| Crystal | Symmetry | Method | Remark | Calculated Eg (direct) [eV] | measured |
|---|---|---|---|---|---|
| BiFS2Sr | No. 129 | DFT-LDA | doubtful: the k-points may have missed a band edge, or a crossing of bands | 0.773 | optical gap 1.07 eV (at an unstated temperature, by optical absorption, on a powder) |